Computed values

| Formula | Symmetry | Case | Method | Remark | Result | measured |
|---|---|---|---|---|---|---|
| Ba2ZrTiO6 | P4mm | - | HSEsol | - | calculated widest gap near the Fermi level 3.982 eV; calculated gap between filled and empty levels 3.982 eV | Ba2ZrTiO6 (alloy, Pm-3m): band gap = 3.3 eV (diffuse reflectance) |
| triclinic IKO3 | P1 | Si replacing I (Si_I) (site 4 of 4), 12.5% Si | PBE0 | - | calculated widest gap near the Fermi level 3.732 eV; calculated gap between filled and empty levels 1.180 eV; net spin moment of the cell 1 μB; largest spin moment on one atom 0.167 μB | undoped IKO3 (P1): optical gap = 4.02 eV (single crystal, 298 K, optical absorption edge) |
| demicheleite-(Br) (BiBrS) | - | - | PBE+D3(BJ) | - | volume 27 Å³/atom | volume = 26.00 Å³/atom (diffraction) |
| (100)-oriented rutile-type O2Si surface | - | 12.7 Å film | LDA | - | surface energy 1.7 J/m2 | O2Si (amorphous): mean surface energy = 0.259 J/m² (296 K, surface in air, HF solution calorimetry) |
| ordered W0.5Mo0.5Te2 | Pm | - | LDA | - | density of states within about 0.4 eV of the Fermi level 0.339 states/eV per atom | - |
| Li2NbO6Ta | R3 | - | PBEsol | doubtful: it includes the strain energy of another functional's geometry | formation energy -2.7 eV/atom | - |
| (11-20)-oriented AsGaInP surface | R3m | 8.1 Å film | PBE | doubtful: it includes the strain energy of another functional's geometry | surface energy 0.4 J/m2 | - |
| O5TaV | P2/m | - | PBEsol | - | mean distance from V to its 5 nearest neighbours 1.807 Å | - |
| GeSe2 | P-3m1 | sheet, 2 layers | PBE+D3(BJ) | - | work function 5.5 eV | - |
| Bi2MnSe4 | P-1 | Sn replacing Bi (Sn_Bi) (7-fold site), 1 in 8 | PBEsol | not the ground state | substitution energy -0.2 eV | - |
| WSSe | - | neutral S-on-W antisite in a sheet, 36-atom cell | PBEsol | doubtful | work function 5.0 eV | - |
| (001)-oriented Al4Ti surface | Immm | 21.1 Å film | CHGNet 0.3.0 (machine-learned potential) | - | surface energy 0.7 J/m2 | - |
| Se2Zr | Pca21 | Hf replacing Zr (Hf_Zr), 1 in 8 | PBE | - | calculated widest gap near the Fermi level 0.642 eV; calculated gap between filled and empty levels 0.642 eV | undoped Se2Zr (phase not stated): band gap = 1.2 eV (single crystal, 298 K, indirect, E perpendicular to c, optical transmission) |
| AlAs8GaIn8P2 | Pm | - | PBE | - | mean distance from Al to its 4 nearest neighbours 2.548 Å; mean distance from Ga to its 4 nearest neighbours 2.564 Å | - |
| (100)-oriented theta-Al2O3 surface | - | 5.8 Å film | LDA | - | ionization potential 7.3 eV | - |
| CO8Si3 | C2 | - | MACE-MPA-0 (machine-learned potential) | - | formation energy -2.4 eV/atom | - |
| Pb3SSe2 | Immm | (001) surface, 19.6 Å film | HSE06@PBE | doubtful: the step to a band edge, which was taken from another method's bands, may not hold here | calculated band gap 0.7 eV | - |
| (100)-oriented CaO6SrTi2 surface | I-42m | 10.9 Å film | PBE | - | electron affinity 3.6 eV | - |
| (010)-oriented Mo2NbW2 surface | Fmmm | 6.7 Å film | PBEsol | - | density of states within about 0.2 eV of the Fermi level 0.912 states/eV per atom | - |
| zinc-blende GaN | - | - | PBE | - | volume 12 Å³/atom | GaN (P63mc): volume = 11.52 Å³/atom (diffraction) |
| (10-10)-oriented ordered Sn0.25Si0.25Ge0.5 surface | P63mc | 7.1 Å film, hydrogen-capped | PBEsol | - | distance between the film's outermost nuclei other than H 5.977 Å; shortest distance between two atoms other than H 2.409 Å | - |
| TaInPI | P3m1 | sheet, 1 layer | rev-vdW-DF2 | - | cleavage energy 0.3 J/m2 | - |
| (001)-oriented cubic CZr surface | - | 9.3 Å film | r²SCAN | - | surface energy 1.7 J/m2 | CZr (Fm-3m): mean surface energy = 0.9 J/m² |
| (110)-oriented W surface | Im-3m | 9.0 Å film | optB88-vdW | doubtful: it includes the strain energy of another functional's geometry | surface energy 3.3 J/m2 | W (Im-3m): mean surface energy = 2.9 J/m² |
| MnFePtNi | R3m | - | PBEsol | not the ground state | volume 13 Å³/atom | - |
| CHf4N3 | Pm-3m | - | CHGNet 0.3.0 (machine-learned potential) | - | elastic Debye temperature 325.6 K | - |
| (110)-oriented L10 FeNi surface | - | 8.7 Å film | AM05 | doubtful: it includes the strain energy of another functional's geometry | surface energy 3.1 J/m2 | - |
| GaO3Sc | C2/m | - | PBE | - | lattice constant a 12.96 Å; lattice constant b 3.194 Å; lattice constant c 6.005 Å; density 4.453 g/cm³; mean distance to the nearest neighbour 1.908 Å; β of the conventional cell 102.4 ° | - |
| AgPtRu2 | P3m1 | Au replacing Ru (Au_Ru) (site 5 of 6), 16.7% Au | rSCAN | - | density of states within about 0.4 eV of the Fermi level 0.677 states/eV per atom | - |
| chalcopyrite AgInS2 | I-42d | neutral S vacancy, 32-atom cell | PBEsol | - | mean outward shift of the defect site's first shell of neighbours 0.130 Å; largest shift of a host atom 0.745 Å | - |
| Co3RuSi4 | R3 | Al replacing Si (Al_Si) (next to 6 Co, 1 Ru and 6 Si), 6.25% Al | PBE | - | net spin moment of the cell 4.9 μB; largest spin moment on one atom 0.412 μB | - |
| Al8KY | C2/m | - | LDA | - | formation energy -0.1 eV/atom | - |